DFT results

* rhombohedral intermetallic Ni2Cu3 (R-3m, no. 166), Pt_Ni, doped with 12.5% platinum: PBEsol unit cell dimension a 2.503 Å, cell parameter along the c axis 30.79 Å, average distance from the dopant site to its 12 nearest neighbors 2.531 Å, per-atom volume change ΔV/V0 2.580 %
* tetragonal Cu2NI (I-4m2, no. 119): LDA unit cell dimension a 3.541 Å, cell parameter along the c axis 11.95 Å
* trigonal SnSi3 (tin silicide) (P3m1, no. 156): PBE unit cell dimension a 4.054 Å, cell parameter along the c axis 6.727 Å
* CrB4 (Immm): PBEsol unit cell dimension a 2.829 Å, unit cell dimension b 4.710 Å, cell parameter along the c axis 5.464 Å, D_calc 4.344 g/cc, average nearest-neighbor distance 1.795 Å, shortest nearest-neighbor distance 1.723 Å; vs lab value: a = 2.866, b = 4.744, c = 5.477 Å (diffraction, on the paper's own axes); CrB4 (orthorhombic, Pnnm): density = 4.25 g/cm³
* trigonal CdZnO2 (cadmium zinc oxide) (P3m1, no. 156), Al_Zn (site 2 of 2), site fraction 1/8: PBE unit cell dimension a 3.422 Å, cell parameter along the c axis 11.44 Å, average distance from the dopant site to its 4 nearest neighbors 1.843 Å, per-atom volume change ΔV/V0 -0.468 %
* orthorhombic lanthanum copper oxysulfide (Cmme, no. 67), Mg_Cu, 25% Mg-doped, under +0.5% (110) epitaxial strain: PBE unit cell dimension a 5.774 Å, unit cell dimension b 5.678 Å, cell parameter along the c axis 8.598 Å, average distance from the dopant site to its 4 nearest neighbors 2.456 Å, per-atom volume change ΔV/V0 2.587 %
* monoclinic GaAl5P6 (gallium aluminum phosphide) (Cm, no. 8): PBE unit cell dimension a 14.43 Å, unit cell dimension b 3.886 Å, cell parameter along the c axis 9.274 Å
* orthorhombic CsFeS2 (cesium iron sulfide) (Imm2, no. 44): r2SCAN unit cell dimension a 7.198 Å, unit cell dimension b 12.06 Å, cell parameter along the c axis 5.462 Å
* CuAl2-type AgIn2: PBE unit cell dimension a 6.952 Å, cell parameter along the c axis 5.814 Å, D_calc 7.979 g/cc, average nearest-neighbor distance 2.971 Å, shortest nearest-neighbor distance 2.907 Å; vs lab value: a = 6.87, c = 5.6 Å (γ, CuAl2 type (C16))
* monoclinic W2MoS6 (tungsten molybdenum sulfide) (Cm, no. 8): PBE+D3(BJ) unit cell dimension a 15.09 Å, unit cell dimension b 3.155 Å, cell parameter along the c axis 7.033 Å, D_calc 6.999 g/cc, average nearest-neighbor distance 2.403 Å, conventional unit cell angle β 111.7 °
* tetragonal CuAgGa2Se4 (copper silver gallium selenide) (I-4, no. 82), Pb_Cu, site fraction 1/4: r2SCAN unit cell dimension a 5.913 Å, cell parameter along the c axis 11.26 Å, average distance from the dopant site to its 4 nearest neighbors 2.893 Å, per-atom volume change ΔV/V0 5.448 %
* SnGe2 (P3m1): r2SCAN unit cell dimension a 4.233 Å, cell parameter along the c axis 10.37 Å
* monoclinic Bi3SbSe2Te4 (Cm, no. 8), Mn_Bi (site 3 of 3), site fraction 1/9: PBE+D3(BJ) unit cell dimension a 7.357 Å, unit cell dimension b 4.240 Å, cell parameter along the c axis 19.66 Å, average distance from the dopant site to its 6 nearest neighbors 2.836 Å, per-atom volume change ΔV/V0 -2.487 %
* trigonal In3PSb2 (P3m1, no. 156), Hg_In (next to 4 Sb), site fraction 1/12: r2SCAN unit cell dimension a 4.453 Å, cell parameter along the c axis 11.10 Å, average distance from the dopant site to its 4 nearest neighbors 2.765 Å, per-atom volume change ΔV/V0 -0.606 %
* Sc4InAl2N7 (R3m), O substituting for N (site 6 of 7), 4.76% O: PBE unit cell dimension a 3.140 Å, cell parameter along the c axis 53.42 Å, average distance from the dopant site to its 6 nearest neighbors 2.276 Å, per-atom volume change ΔV/V0 -0.210 %
* defect chalcopyrite HgIn2Te4 (I-4, no. 82): PBEsol unit cell dimension a 6.232 Å, cell parameter along the c axis 12.40 Å; vs lab value: a = 6.186, c = 12.37 Å (defect chalcopyrite, 298 K, structure assignment uncertain)